Calculated properties

formula; space group; system; method; bulk modulus [GPa]; observed
Pt2GePb; Pmn21; -; PET-OMat-S (machine-learned potential); 106; -
TiSiO4 (titanium orthosilicate); Cmmm, no. 65; -; GGA-PBE; 236; -
SbSe3; P4/mmm; on the lattice of AgSe3; PET-OMAD-S (machine-learned potential); 90; -
Al5NP4; R3m, no. 160; -; GFN1-xTB (tight binding); 72; -
theta-TaN; P-6m2; -; PET-OMat-S (machine-learned potential); 341; bulk modulus 369 GPa (powder, synchrotron XRD in a diamond anvil cell to 41 GPa)
Al3Sb2P; I-4m2, no. 119; -; PET-OMat-S (machine-learned potential); 57; -
Ge3C; Cm; -; GFN1-xTB (tight binding); 93; -
Ni2PdFe; Pmm2, no. 25; -; EAM (force field); 148; -
trigonal Te; P3121; -; PET-MAD-S 1.6 (machine-learned potential); 18; bulk modulus 23.3 GPa (298 K)
Cd6S3Se2Te; P4/mmm, no. 123; -; PET-MAD-S 1.6 (machine-learned potential); 67; -
L12 InMg3; Pm-3m, no. 221; -; PET-OMat-S (machine-learned potential); 36; -
hcp elemental cadmium; -; -; GGA-PBEsol; 57; bulk modulus 46.7 GPa (300 K)